Computed values

crystal & space group & case & theory & remark & maximum local spin moment [μB] & experiment \\
\hline
Si$_{2}$CO$_{6}$ & #5 & neutral H interstitial defect, supercell size: 36 atoms & DFT-PBEsol & doubtful & 0.276 & - \\
LuFeNiB$_{2}$C & #119 & - & DFT-PBE & - & 0.757 & - \\
ordered Na$_{0.5}$Li$_{0.5}$CrO$_{2}$ & #2 & - & DFT-PBE & - & 2.312 & - \\
MnHgSeTe & P3m1 & (11-20) surface, 6.6 Å film & DFT-HSE06 & not the ground state & 4.484 & - \\
tetragonal scheelite bismuth orthovanadate & - & Cl-on-O substitution, 3.12% Cl doping & DFT-PBEsol & doubtful: differences from other cells or methods may come from unequal k-meshes, smearings or other settings & 0.587 & - \\
S$_8$VWZr$_2$ & - & free-standing 2D crystal & DFT-PBE & not the ground state; doubtful & 1.123 & - \\
CdMnZnTe$_{3}$ & #44 & - & DFT-PBEsol & - & 4.111 & - \\
rubidium iron molybdate (RbFeMo$_{2}$O$_{8}$) & #164 & (10-10) face, 14.6 Å thin film & PBEsol+U & - & 4.085 & - \\
manganese thiophosphate (MnPS$_{3}$) & #12 & two-dimensional crystal, number of layers: 2 & rVV10 & not the ground state & 4.261 & - \\
YInV2O8 & I-4 & neutral V vacancy (site 1 of 2), 24-atom cell & DFT-r2SCAN & doubtful & 0.935 & - \\
In$_{2}$Ga$_{3}$AlSb$_{6}$ & #156 & neutral Ga vacancy (site 2 of 3), supercell size: 36 atoms & DFT-PBE & - & 0.070 & - \\
MnCoF4 & - & (100) film, about 10 Å thick ({110} on the underlying tetragonal axes) & PBE+U & not the ground state & 4.590 & - \\
Ca$_{2}$Mn$_{3}$O$_{8}$ & #12 & - & DFT-r2SCAN & - & 2.865 & ordered moment 2.5 μB (for Mn, give or take 0.2, the larger of two Mn sites' moments, at 4 K, by neutron diffraction, on a powder) \\
ordered Na$_{0.5}$Li$_{0.5}$TaO$_{3}$ & #146 & Hf-on-Ta substitution (site 2 of 2), substitution level 1/8 & DFT-r2SCAN & - & 0.120 & - \\
Mn2SnMoO7 & Cm & - & DFT (LDA) & - & 4.193 & - \\
ordered In$_{0.5}$Al$_{0.5}$N & #156 & C-on-N substitution (next to 4 Al), 6.25% C doping & DFT-PBE & - & 0.257 & - \\
Ag$_{2}$Cr$_{3}$Se$_{4}$S$_{2}$Te & #143 & - & DFT-HSE06 & - & 1.675 & - \\
Na$_{5}$ReO$_{6}$ & #12 & neutral O vacancy (site 1 of 2), supercell size: 36 atoms & DFT-PBEsol & doubtful & 0.333 & - \\
VWO$_{5}$ & #6 & - & HSE03 & - & 0.934 & - \\
CuZnCl4 & P-4m2 & - & PBE+D3(BJ) & - & 0.466 & - \\
La$_{3}$TiAl$_{2}$O$_{9}$ & #164 & - & RPBE & - & 0.561 & - \\
Bi$_{2}$CoAlO$_{6}$ & #25 & - & rev-vdW-DF2 & not the ground state & 2.819 & - \\
CdNiS2 & P3m1 & - & DFT (LDA) & - & 0.707 & - \\
brucite-type H$_{2}$MnO$_{2}$ & - & two-dimensional crystal, number of layers: 3 & DFT-HSE06 & not the ground state & 4.610 & - \\
CoFe & #187 & (11-20) face, 6.2 Å thin film & DFT-PBE & - & 2.891 & - \\
CoNiSi$_{2}$ & #25 & (110) face, 6.6 Å thin film & DFT-PBE & doubtful & 0.313 & - \\
FeAlF5 & Immm & (100) surface, 7.2 Å film & DFT-PBEsol & - & 3.567 & - \\
zinc silicon nitride (ZnSiN$_{2}$) & #156 & neutral N vacancy (next to 1 Si), supercell size: 36 atoms & DFT-PBE & - & 0.091 & - \\
NaGdO$_{2}$ & #141 & (001) face, 10.6 Å thin film & DFT-PBE & - & 6.769 & - \\
Ca2Ti2MnO8 & C2/m & - & B3LYP & - & 2.556 & - \\
SbNi$_{2}$AlO$_{6}$ & #146 & - & DFT-PBE & - & 1.474 & - \\
FeOCl & Pmmn & sheet, 3 layers & LDA+U & not the ground state & 4.213 & - \\